compound  space group  system  functional  remark  result  measured
Pd₅Ge₂Si₃  #123  -  DFT-HSE06  -  density of states within about 0.2 eV of the Fermi level 0.360 states/eV per atom  -
TlNaCdSnS₄  #82  -  DFT-r2SCAN  -  mean electron effective mass 0.56 electron masses  -
RuZn₂Al₆  #189  -  HSEsol  -  volume 15.1 Å³ per atom  -
CuAgIn₂Se₄  #82  -  DFT-PBEsol  -  calculated band gap 0.00 eV  CuAgIn2Se4 (alloy, I-42d): band gap 1.14 eV (film, optical absorption)
KScTe2  P-3m1  -  DFT-HSE06  -  calculated smallest direct gap 2.066 eV  -
SrLaRu₂Ge₂  #99  -  PET-OMAD-S (machine-learned potential)  -  shear modulus (Hill average) 42.38 GPa; Young's modulus (Hill average) 102.3 GPa; elastic constant C11 150.7 GPa; elastic constant C12 55.13 GPa; elastic constant C13 26.91 GPa; elastic constant C33 63.92 GPa  -
RbKNa₄H₆  #12  -  DFT-r2SCAN  -  volume 17.8 Å³ per atom  -
Ru₄PtNi  #65  on the lattice of Fe4PtNi  DFT-r2SCAN  -  density of states within about 0.2 eV of the Fermi level 0.889 states/eV per atom  -
ZrGeO₄ (zirconium germanate)  #12  -  DFT-PBEsol  -  lowest optical phonon at the zone centre (negative if imaginary) 86.61 cm⁻¹; mean electronic relative permittivity 4.125; long-wavelength refractive index (mean over directions) 2.031  -
Sc₈Se₇S₅  #5  -  PET-MAD-S 1.6 (machine-learned potential)  -  transverse speed of sound in a polycrystal 3.139 km/s; elastic Debye temperature 363.2 K  -
PbCd₂S₃  #44  -  DFT (LDA)  doubtful: it includes the strain energy of another functional's geometry  formation energy -0.52 eV per atom  -
Ba2LiAuO4  P4/mmm  -  CAM-B3LYP  -  lowest optical phonon at the zone centre (negative if imaginary) -80.48 cm⁻¹  -